DFT results

Zr3S (P6322); HSE06; computed E_gap 0.00 eV
Sr2Pb4O4BrCl3 (P1), -3% biaxial strain in the (001) plane, other dimensions held; HSE06; computed E_gap 3.15 eV
GeZrO3 (R3m); HSE06; computed E_gap 4.72 eV
SnGe6Se3S2Te2 (Imm2); HSE06; computed E_gap 0.32 eV
GeSi4C2 (R3m), +1.5% biaxial strain in the (0001) plane, other dimensions held; rev-vdW-DF2; computed E_gap 0.00 eV
HfPd4Al3 (R-3m), -3% biaxial strain in the (0001) plane; WC; computed E_gap 0.00 eV
BaSnO3 (R-3), at 10 GPa; QSGW; computed E_gap 6.02 eV; vs experimental value: BaSnO3 (Pm-3m) at ambient pressure: band gap = 3.0 eV
Ti2RhNiAg2Al2 (P-4m2); HSE06; computed E_gap 0.00 eV
Rb3NbSe3Te (Cmc21), Cm order with 40% unlike pairs; DD-RSH-CAM; computed E_gap 3.18 eV
CsLi2AsO4 (I-42m); r2SCANh; computed E_gap 5.10 eV
Mg2ZnHgSSe3 (Pm); optB88-vdW; computed E_gap 1.05 eV
CuAg7 (Fm-3m), +2% biaxial strain in the (100) plane; vdW-DF3-opt1; computed E_gap 0.00 eV
NS2 (P42nm); HSE06+D3(BJ); computed E_gap 2.15 eV
InSnSb (F-43m); AM05+SOC; computed E_gap 0.00 eV
MgHg5S2Te4 (P3m1); r2SCAN; computed E_gap 0.00 eV
LaIrSbO6 (P-31c); PBEsol; computed E_gap 0.00 eV
Ga6AlP6As (R3m), at 4 GPa; r2SCAN; computed E_gap 1.47 eV
K4TlInCl6 (C2/m), +1.5% biaxial strain in the (010) plane, other dimensions held; CAM-B3LYP; computed E_gap 7.07 eV
K2PbI4 (Imma); r2SCAN; computed E_gap 1.38 eV
4H-ZnS (P63mc), +1% biaxial strain in the (11-20) plane, other dimensions held; GW (G0W0 from r2SCAN); computed E_gap 3.40 eV; vs experimental value: unstrained ZnS (4H, P63mc): band gap = 3.85 eV
MnTiF6 (P-1), -3% biaxial strain in the (010) plane, other dimensions held; HSE06; computed E_gap 3.33 eV
CrMoN2 (P4/mmm), at 9 GPa; HSE06 (remark: doubtful); computed E_gap 0.00 eV
ZrSnS2Se2 (P-3m1), on the lattice of TiSnS2Se2; PBE0; computed E_gap 1.61 eV
C18H10F3NO6S4 (P-1); HSE06+D3(BJ); computed E_gap 1.79 eV
YFeCd5 (P4/mmm), -0.8% biaxial strain in the (110) plane; HSE12 (remark: not the ground state); computed E_gap 0.00 eV
Co6PtPd (P4/mmm), +2.4% uniaxial strain along [110]; r2SCAN-L; computed E_gap 0.00 eV
C16H24Cl4CuN2 (C2); PBEsol+SOC; computed E_gap 0.65 eV; vs experimental value: optical gap = 2.53 eV (ligand-to-metal charge-transfer edge)
ordered Ge0.25Si0.75 (P-4m2), on the lattice of SnSi3; r2SCAN; computed E_gap 0.70 eV
LaHfSbO6 (P312), +1% biaxial strain in the (11-20) plane; PBEsol; computed E_gap 3.32 eV
CoGa2 (P4/mmm); HSEsol; computed E_gap 0.00 eV
Cs2InSb (P21/m), +1% uniaxial strain along [010], other dimensions held; RS-DDH; computed E_gap 0.94 eV
Zn2SSe (I-42d); DD-r2SCANH; computed E_gap 3.25 eV